{"compound": "ScNbRu2", "space_group": "Fm-3m", "method": "DFT (PBE)", "mass per unit volume [g/cm3]": 8.76, "energy above the convex hull of competing phases [meV per atom]": -171, "cohesive energy (E_coh) [eV/atom]": 6.68, "DOS at the Fermi level [per eV per atom]": 0.14}
{"compound": "HfW8Ga", "space_group": "P4mm", "method": "DFT (PBE)", "V/N [Å³/atom]": 16.5}
{"compound": "ordered Ba0.5Sr0.5Ru2As2", "space_group": "P4/mmm", "method": "r2SCAN meta-GGA", "calculated E_g [eV]": 0.00}
{"compound": "KTlI2", "space_group": "C2/m", "method": "HSE06 hybrid DFT", "calculated lowest direct bandgap [eV]": 3.65}
{"compound": "BaPtSb", "space_group": "Pnma", "method": "r2SCAN meta-GGA", "shear modulus G [GPa]": 30, "elastic modulus (E) [GPa]": 79}
{"compound": "U3O6F", "space_group": "P21/m", "method": "r2SCAN meta-GGA", "net magnetic moment μ [μB/atom]": 0.50}
{"compound": "YC7I2", "space_group": "C2/m", "method": "r2SCAN meta-GGA", "ΔE_f [eV/atom]": -0.44}
{"compound": "Li7NdC2", "space_group": "P4/mmm", "method": "optB88-vdW", "remark": "4f moments left out", "net magnetic moment μ [μB/atom]": 0.00}
{"compound": "CuAu-ordered CuInTe2", "space_group": "P-4m2", "method": "DFT (PBE)", "V/N [Å³/atom]": 31.3, "experimental value": "CuInTe2 (I-42d): volume 29.33 Å³/atom (diffraction)"}
{"compound": "LaRhP", "space_group": "P63/mmc", "method": "DFT (PBEsol)", "net magnetic moment μ [μB/atom]": 0.00}
{"compound": "Mn2FeRuO6", "space_group": "R3", "method": "r²SCAN+U", "mass per unit volume [g/cm3]": 5.64, "energy above the convex hull of competing phases [meV per atom]": 71}
{"compound": "VMn2FeB", "space_group": "Cmcm", "method": "r2SCAN meta-GGA", "ΔE_f [eV/atom]": -0.32}
{"compound": "Zn2NBr", "space_group": "Ima2", "method": "HSE06 hybrid DFT", "V/N [Å³/atom]": 18.5}
{"compound": "Mn2VF6", "space_group": "P-31m", "method": "r2SCAN meta-GGA", "largest atomic magnetic moment [μB]": 4.23, "J_s [T]": 0.73, "energy change from FM to the most stable non-FM ordering [meV per magnetic atom]": -17}
{"compound": "Cs2Li2Hg3S5", "space_group": "Cm", "method": "HSE06 hybrid DFT", "calculated lowest direct bandgap [eV]": 1.84}
{"compound": "EuPtSn", "space_group": "Pnma", "method": "r2SCAN meta-GGA", "mass per unit volume [g/cm3]": 11.05, "DOS at the Fermi level [per eV per atom]": 0.78}
{"compound": "PtBe", "space_group": "Pm-3m", "method": "r2SCAN meta-GGA", "net magnetic moment μ [μB/atom]": 0.00}
{"compound": "Cs2MoBr6", "space_group": "I4/mmm", "method": "r²SCAN+rVV10", "largest atomic magnetic moment [μB]": 1.47, "J_s [T]": 0.00, "energy change from FM to the most stable non-FM ordering [meV per magnetic atom]": -7}
{"compound": "MnV2O6 (manganese metavanadate)", "space_group": "C2/m", "method": "DFT (PBE)", "net magnetic moment μ [μB/atom]": 0.00}
{"compound": "K2NaAl(BO3)2", "space_group": "P-3m1", "method": "r2SCAN meta-GGA", "calculated E_g [eV]": 4.62}
{"compound": "Cd(OH)2", "space_group": "Cm", "method": "r²SCAN+D3", "V/N [Å³/atom]": 9.8, "experimental value": "volume 9.85 Å³/atom (diffraction)"}
{"compound": "Ra2BaTeO6", "space_group": "C2/m", "method": "HSE06 hybrid DFT", "calculated E_g [eV]": 4.91}
{"compound": "C15b Laves phase MgCu4Sn", "method": "DFT (PBE)", "V/N [Å³/atom]": 14.8}
{"compound": "EuRh2As2", "space_group": "I4/mmm", "method": "r2SCAN meta-GGA", "net magnetic moment μ [μB/atom]": 0.00}
{"compound": "Tl2Cd3Se4", "space_group": "C222", "method": "HSEsol", "calculated E_g [eV]": 1.85}
{"compound": "RbBeSiF7", "space_group": "P3m1", "method": "r²SCAN0", "V/N [Å³/atom]": 15.0}
{"compound": "K2Tl4(CO3)3", "space_group": "Cm", "method": "r2SCAN meta-GGA", "mass per unit volume [g/cm3]": 5.28, "energy above the convex hull of competing phases [meV per atom]": 25, "cohesive energy (E_coh) [eV/atom]": 4.68}
{"compound": "La(CN2)F", "space_group": "Cmcm", "method": "HSE06 hybrid DFT", "V/N [Å³/atom]": 13.2}
{"compound": "double perovskite strontium aluminum niobate", "method": "r2SCAN meta-GGA", "mass per unit volume [g/cm3]": 5.50, "energy above the convex hull of competing phases [meV per atom]": -48, "cohesive energy (E_coh) [eV/atom]": 6.36}
{"compound": "CaBe6", "space_group": "Pm-3m", "method": "DFT (PBE)", "ΔE_f [eV/atom]": 0.81}
{"compound": "Rb3Sc2CrO6", "space_group": "R-3m", "method": "r2SCAN meta-GGA", "remark": "the magnetic order is undecided", "net magnetic moment μ [μB/atom]": 0.25}
{"compound": "Na2Mn3Cl8", "space_group": "R-3m", "method": "r2SCAN meta-GGA", "V/N [Å³/atom]": 24.0, "experimental value": "volume 24.19 Å³/atom (diffraction)"}